Calculations on the (10-11) surface of ilmenite-type LiNbO3 (R-3) (8.7 Å film) with vdW-DF2 yield an ionization potential (IP) of 7.58 eV.

Calculations on a (111)-oriented slab of strontium fluoride (thickness ≈ 10 Å, H substituted for the outermost F) with DFT (PBE) yield an EA of 1.21 eV.

Calculations on ordered Hf0.25Zr0.25Ti0.5O2 (Cm) with r2SCAN meta-GGA (remark: doubtful: it includes the strain energy of another functional's geometry) yield a ZrTiO4–HfTiO4 mixing energy (C2/m endmembers as reference) of -0.126 meV atom⁻¹.

Calculations on Ca2PI(11-20) surface (R-3m) (slab thickness = 12.9 Å) with DFT-LDA yield a computed energy band gap of 1.41 eV.

With DFT (PBE), we obtain for a neutral Ta-on-Nb antisite in TaNbP2 (Pc) (32-atom cell, from the pure elements) (remark: doubtful: it includes the strain energy of another functional's geometry) a ΔEf of 0.11 eV.

Calculations on Sn2ZnO3 (P21/m) with PBE+D3(BJ) yield an avg. interlayer spacing of 4.661 angstrom.

With DFT-LDA, we obtain for A-lanthanum oxide(0001) surface (slab thickness = 12.1 Å) an ionization potential (IP) of 5.81 eV.

With DFT (PBEsol), we obtain for intermetallic Fe3Ni2Au3 (P2/m) a total magnetic moment per atom of 1.16 μ_B/atom.

Calculations on a (010)-oriented slab of cobalt nickel silicide (CoNiSi2) (about 12 Å thick, orientation given in the ordered crystal's axes, with ruthenium in place of the outermost cobalt) with DFT (PBEsol) yield a mean nearest-neighbor separation of 2.262 angstrom, a vertical height h between the lowest and highest atoms of 10.91 angstrom and a nearest-neighbour separation between a substitutional atom and the host film of 2.253 angstrom.

With DFT-LDA, we obtain for a N_C center in 2H-silicon carbide (+1.5% (0001) epitaxial strain, dopant fraction 1/18) (remark: doubtful) a ΔE_sub of -0.38 eV.

With DFT-LDA, we obtain for the (10-10) surface of TiMoN2 (P-3m1) (9.9 Å film) an E_vac − EF of 4.54 eV.

With PBEsol+D3, we obtain for θ-alumina(100) surface (slab thickness = 5.8 Å) an ionization potential (IP) of 7.12 eV.

With DFT (PBEsol), we obtain for the (100) surface of Mn2RuGe (Ama2) (4.1 Å film) a DOS within ~0.2 eV of EF of 1.010 states/eV per atom, a DOS spin polarization near EF of -7.25 % and a largest single-site spin moment (m_max) of 2.746 μ_B.

Calculations on YNi5 (P6/mmm) with DFT (PBEsol) yield a V/N of 13.0 Å3/atom. In experiments on it, the volume is 13.58 Å³/atom (diffraction).

With DFT (PBE), we obtain for P substituting for N (next to 2 Nb and 4 Ti) in Ti2Nb2CN3 (I4/mmm) (1 in 12) (remark: doubtful: it includes the strain energy of another functional's geometry) a ΔE_sub of 2.79 eV.

With r2SCAN+SOC, we obtain for a (010) slab of niobium tungsten silicide (Nb3WSi8) (Immm) (slab thickness = 12.2 Å) an E_vac − EF of 4.33 eV.

Calculations on a (110) slab of tantalum titanium carbide (TaTiC2) (P4/mmm) (slab thickness = 11.0 Å) with DFT (PBEsol) yield a DOS within ~0.2 eV of EF of 0.314 states/eV per atom.

Calculations on a P_Se center in ordered SnS1.5Se0.5 (Imm2) (substitution level 1/4) with DFT (PBE) (remark: doubtful) yield a net magnetic moment of the simulation cell (spin only) of 0.208 μ_B and a largest single-site spin moment (m_max) of 0.075 μ_B.

Calculations on ordered CdAl0.5In1.5O4 (R-3m) with DFT (PBE) yield a mass per unit volume of 6.348 g/cm^3, a mean nearest-neighbor separation of 2.086 angstrom, a length of lattice vector a of 6.506 angstrom, a c-axis lattice parameter of 15.51 angstrom, an average nearest-neighbor distance around In (CN = 6) of 2.202 angstrom and an average nearest-neighbor distance around Al (CN = 6) of 1.998 angstrom.

Calculations on RbBSe3 (P21/c) with HSE06@PBE yield a computed energy band gap of 2.52 eV.

Calculations on the (110) surface of zinc-blende AlAs (F-43m) (8.1 Å film) with SevenNet-0+D3(BJ) (machine-learned potential) yield a specific surface energy of 0.84 J m⁻².

With DFT-LDA, we obtain for tellurium (Pm-3m) a DOS within ~0.4 eV of EF of 0.581 states/eV per atom.

With DFT (PBE), we obtain for the (001) surface of MnP-type PdSi (Pnma) (6.1 Å film) an E_vac − EF of 4.48 eV.

Calculations on the (110) surface of Mn (Fm-3m) (16.1 Å film) with MEAM (force field) yield a specific surface energy of 1.52 J m⁻².